DD-PBE0 predicts that SiS$_2$ [#137] (in the unit cell of GeS$_2$) has a calculated band-gap energy of 2.92 eV. AM05 predicts that PbRhCl$_6$ (lead rhodium chloride) [#166] (in the unit cell of BaRhCl$_6$) has a calculated band-gap energy of 0.00 eV. PET-OMat-S (machine-learned potential) gives antifluorite Na2S [Fm-3m] a volume of 23.6 Å³/atom. In experiments on it, the volume is 23.39 Å³/atom (diffraction). SevenNet-0 (machine-learned potential) gives the V-Mo-Fe compound V$_2$MoFe [#225] a bulk modulus of 184 GPa. r2SCAN+rVV10 gives SnPb$_2$MgTe$_3$S [#6] an enthalpy of formation of -0.61 eV per atom. r2SCAN-L predicts that the Ti-Ag-Zn compound TiAg$_2$Zn [#139] has a DOS within ~0.2 eV of E$_F$ of 0.535 states/eV per atom and an average Fermi velocity of 3.922 10⁵ m/s. PBEsol predicts that Rb$_2$AuI (rubidium gold iodide) [#160] has a lowest optical phonon frequency at Γ (imaginary shown as negative) of 40.60 cm⁻¹, a ⟨ε$_∞$⟩ of 3.346, a n$_∞$ (orientational average) of 1.829 and a birefringence n$_∥$ − n$_⊥$ relative to the optic axis of 0.052. HSE06 gives LaAuO$_3$ (lanthanum gold oxide) [#40] a mass density of 8.445 g cm⁻³, a mean NN distance of 2.070 Å, a lattice constant a of 5.675 Å, a b of 13.16 Å, a lattice constant c of 4.041 Å and an average distance from the Au site to its 4 nearest neighbors of 1.983 Å.